DFT results

DFT (PBEsol) run on Ca3LaB3O9 (Amm2) finished: E_form = -3.00 eV/atom
HSE06 hybrid DFT run on Rb2ThO3 (C2/m) finished: E_form = -2.57 eV/atom
r2SCAN meta-GGA run on Mg3Sb (P-3m1), no spin finished: E_form = -0.14 eV/atom
r2SCAN meta-GGA run on CeBaF6 (R-3) finished: E_form = -4.06 eV/atom
r2SCAN meta-GGA run on Pd3Th (I4/mmm) finished: E_form = -0.88 eV/atom [expt.: Pd3Th (P63/mmc): formation enthalpy = -344 kJ/mol (give or take 0.033, by high-temperature direct synthesis calorimetry)]
r2SCAN meta-GGA run on Be2CuRu (P4/mmm) finished: E_form = -0.30 eV/atom
r2SCAN meta-GGA run on potassium tetracyanothallate(III) (KTl(CN)4) (I41/a) finished: E_form = 0.34 eV/atom
r2SCAN+rVV10 run on Ge2As2Te5 (P-3m1) finished: E_form = -0.01 eV/atom
r2SCAN meta-GGA run on TiMgLi6N4 (I-4) finished: E_form = -0.94 eV/atom
r2SCAN meta-GGA run on SnCuSc (P63mc) finished: E_form = -0.59 eV/atom
r2SCAN meta-GGA run on BiRh3Ba2 (R-3m) finished: E_form = -0.36 eV/atom
r2SCAN meta-GGA run on Ni4YB (P6/mmm) finished: E_form = -0.46 eV/atom
r2SCAN+rVV10 run on Tb2GeTe (R-3m) finished: E_form = -1.44 eV/atom
r2SCAN meta-GGA run on InAlSiO4 (Pna21) finished: E_form = -2.66 eV/atom
r2SCAN meta-GGA run on InScAu2S4 (P2/m) finished: E_form = -0.94 eV/atom
r2SCAN+rVV10 run on Ca3Ru(CN)4 (P1) finished: E_form = -0.56 eV/atom